First-principles data

With HSE06, we obtain for CsAlTiO4 (space group Imm2) a theoretical bandgap energy of 5.8 eV.
Calculations on Hf3TaC4 (space group R-3m) with r²SCAN yield a theoretical bandgap energy of 0.0 eV.
Calculations on LiCaNiF6 (space group C2/c) with r2SCAN+U yield a theoretical bandgap energy of 1.3 eV.
Calculations on CdB2O4 (cadmium metaborate) (space group I-4) with r²SCAN yield a theoretical bandgap energy of 4.3 eV.
With HSE06, we obtain for Cd(OH)2 (cadmium dihydroxide) (space group Cmc2_1) a theoretical bandgap energy of 3.2 eV. In experiments on Cd(OH)2 (P-3m1), the band gap is 4.45 eV (nanostructure, 40 nm, optical absorption).
Calculations on Sc2Sb3Te3I9 (space group P31m) with HSE06 yield a theoretical bandgap energy of 1.8 eV.
With r2SCAN+U+rVV10, we obtain for TiIBr2 (space group Cmcm) a theoretical bandgap energy of 0.9 eV.
Calculations on SrCuScSe3 (space group P2_1/m) with DD-r2SCANH with spin-orbit coupling yield a theoretical bandgap energy of 1.4 eV.
With HSEsol, we obtain for Cd2SiTe4 (space group P-42m) a theoretical bandgap energy of 1.7 eV.
With r²SCAN, we obtain for K2Hf4O9 (space group R-3m) a theoretical bandgap energy of 3.9 eV.
With HSE06, we obtain for Li2SnF6 (space group R-3) a theoretical bandgap energy of 7.7 eV.
Calculations on UTiO4 (space group C2/c) with r²SCAN yield a theoretical bandgap energy of 0.6 eV.